Formula; Symmetry; experimental value; Method; Result
Li2SrAg2Sb2; R-3m; -; r2SCAN; "field gradient's asymmetry (Ag) 0.00; field gradient Vzz (Sb) -8.91 ×10²¹ V/m²; field gradient's asymmetry (Sb) 0.00; quadrupole coupling size (Sb) 117 MHz; highest NQR line (Sb) 35.1 MHz"
La2Zr2O7 pyrochlore; -; shear modulus = 94.2 GPa (pyrochlore, ceramic, 298 K, fully dense value, ultrasonic pulse-echo), Young's modulus = 238.8 GPa (pyrochlore, ceramic, 298 K, fully dense value, ultrasonic pulse-echo), Poisson's ratio = 0.28, density = 6.05 g/cm³ (pyrochlore, ceramic, theoretical X-ray density, XRD lattice constant), bulk modulus = 168 GPa (powder, synchrotron XRD in a diamond anvil cell); r2SCAN; "shear modulus 89.3 GPa; Young's modulus 228 GPa; Poisson ratio 0.28; density 6.01 g/cm³; hydrostatic bulk modulus 170 GPa; universal anisotropy index 0.01"
NbRu2Zn; P4/mmm; -; r2SCAN; "permittivity at 633 nm (ε1) 26; permittivity at 633 nm (ε2) 28"
RbNi(CO3)2; C2/c; -; r2SCAN+U; "states at the Fermi level per eV per atom of its element (Ni 3d) 0.31; states at the Fermi level per eV per atom of its element (C 2p) 0.006; states at the Fermi level per eV per atom of its element (O 2p) 0.70"
L12 TbTl3; -; -; r2SCAN; "electrons per atom (filled shells, Tb 5d) 2.2; band centre from the Fermi level (filled shells, Tb 5d) -2.12 eV; electrons per atom (filled shells, Tl 6s) 1.4; band centre from the Fermi level (filled shells, Tl 6s) -6.30 eV; electrons per atom (filled shells, Tl 6p) 1.8; band centre from the Fermi level (filled shells, Tl 6p) -2.87 eV"
CdI2-type SnSe2; -; -; r2SCAN+rVV10; distance to the next valence band 0.00 eV
K2CoCl4F2; C2/m; -; r2SCAN+U; "quadrupole coupling size (Co) 147 MHz; highest NQR line (Co) 31.1 MHz; field gradient Vzz (Cl) 23.5 ×10²¹ V/m²; field gradient's asymmetry (Cl) 0.04; quadrupole coupling size (Cl) 46.5 MHz; highest NQR line (Cl) 23.2 MHz"
MgNb2Ru5B2; P4/mbm; -; r2SCAN; "absorption of a small sphere in water (400 to 700 nm) 8.7 μm²/μm³; absorption of a small sphere in water (700 to 1350 nm) 4.0 μm²/μm³"